Simulation summary

1. tetragonal barium chromium oxide Ba3CrO5 (space group #140), point defect V_O^0 (next to 6 Ba), supercell of 36 atoms: EV93 net spin magnetisation per cell 10.01 μB, maximum local spin moment 1.944 μB
2. ClSbSe, point defect I_Cl in a sheet, 1 of 12 replaced: DFT (PBEsol) energy of substitution 0.44 eV
3. trigonal tin oxide SnO2 (space group #164), two-dimensional structure, 2-layer: optB88-vdW VBM depth below vacuum 8.36 eV [lab value: SnO2 (rutile, P42/mnm): ionisation energy = 8.5 eV]
4. Mg4GaSn (space group P4/mmm): r2SCAN meta-GGA cell length a 4.655 Å, cell parameter along the c axis 6.668 Å, ρ 3.283 g/cm3, mean nearest-neighbor separation 2.829 Å, separation of the closest pair of atoms 2.811 Å
5. cubic intermetallic BaAgSn (space group #198), (0 0 1) facet, t_film = 7.3 Å: r2SCAN meta-GGA (remark: doubtful: it includes the strain energy of another functional's geometry) surface energy γ 0.47 J m⁻²
6. trigonal magnesium lanthanum nickel silicide MgLaNi2Si2 (space group #164), (11-20) facet, t_film = 8.2 Å: r2SCAN meta-GGA mean nearest-neighbor separation 2.465 Å, extent of the slab's atomic coordinates along the surface normal 6.529 Å, separation of the closest pair of atoms 2.243 Å
7. monoclinic yttrium zinc selenide Y6ZnSe5 (space group #12), point defect V_Se^0 (site 3 of 3), supercell of 36 atoms: r2SCAN meta-GGA mean outward relaxation of the nearest neighbours around the defect -0.029 Å, max. displacement of host atoms 0.047 Å
8. rhombohedral copper gallium telluride Cu4GaTe5 (space group #160), (11-20) facet, t_film = 8.3 Å: r2SCAN+SOC work function Φ 5.10 eV
9. trigonal intermetallic NiAuIn2 (space group #164): PET-OMat-S (machine-learned potential) bulk elastic modulus 77 GPa
10. cubic Cu3SbSe4 (space group #215), point defect P_Se, 1 of 16 replaced: HISS DOS within ~0.4 eV of EF 0.220 states/eV per atom
11. monoclinic ordered Mg0.5Cd0.5Te (space group #12), (0 1 0) facet, t_film = 4.2 Å: DFT (PBEsol) surface energy γ 0.33 J m⁻²
12. rhombohedral intermetallic Mg2Pt3Ga2 (space group #166), point defect Ga_i^0, supercell of 28 atoms: r2SCAN meta-GGA max. displacement of host atoms 0.213 Å
13. cubic titanium tin telluride Ti4SnTe8 (space group #216): r2SCAN meta-GGA DOS within ~0.4 eV of EF 0.546 states/eV per atom, spin polarisation in the vicinity of the Fermi level 79.70 %, maximum local spin moment 0.866 μB
14. wurtzite-stannite CdCu2S4Si, point defect Ta_Cd, 1 of 4 replaced: DFT (PBEsol) energy of substitution 2.48 eV
15. hexagonal CMo2N2Ta (space group #187), point defect V_Mo^0, supercell of 24 atoms: HSE06 hybrid DFT DOS within ~0.4 eV of EF 0.183 states/eV per atom
16. orthorhombic zirconium niobium molybdenum nitride Zr2Nb3MoN6 (space group #38): HSE06 hybrid DFT calculated VBM–CBM gap 0.00 eV
17. cubic intermetallic ScZrRuIr (space group #216), point defect Hf_Sc, 1 of 8 replaced: PET-OMAD-S (machine-learned potential) energy of substitution 0.08 eV
18. orthorhombic intermetallic WPd2 (space group #71), (1 0 0) facet, t_film = 5.5 Å: DFT (PBEsol) surface energy γ 2.47 J m⁻²
19. tetragonal intermetallic MgRh2Pt (space group #123), point defect Pb_Mg, 1 of 8 replaced: vdW-DF2 DOS within ~0.4 eV of EF 0.875 states/eV per atom
20. monoclinic ordered Y4CSe1.5S0.5 (space group #12): r2SCAN meta-GGA average bond length from S to its 6 closest atoms 2.736 Å, average bond length from Se to its 6 closest atoms 2.807 Å
21. monoclinic intermetallic Rh2Ni5Al7 (space group #10), point defect Al_Ni^0 (site 2 of 3), 28-atom supercell, elemental reference states: MACE-MPA-0 (machine-learned potential) energy of formation 1.64 eV
22. hexagonal hafnium gallium nitride Hf2GaN (space group #194), (10-10) facet, t_film = 5.5 Å: rev-vdW-DF2 work function Φ 4.33 eV
23. Ba8Au2P (space group C2/m), (010) surface, 9.9 Å film: r2SCAN meta-GGA DOS within ~0.2 eV of EF 1.067 states/eV per atom
24. Rb2CaBr4 (space group C2/m), S substituting for Br (next to 2 Ca), 1 in 20: r2SCANh calculated widest DOS gap near the Fermi level EF 2.895 eV, calculated E_LUMO − E_HOMO 2.342 eV, net spin magnetisation per cell 1 μB, maximum local spin moment 0.521 μB